CuGaCOCl4 (P-1): theory against experiment

Volume: measured: 24.42 Å³/atom (288 K, diffraction) | calculated: r²SCAN+rVV10 22.73 Å³/atom; r²SCAN+D4 23.24 Å³/atom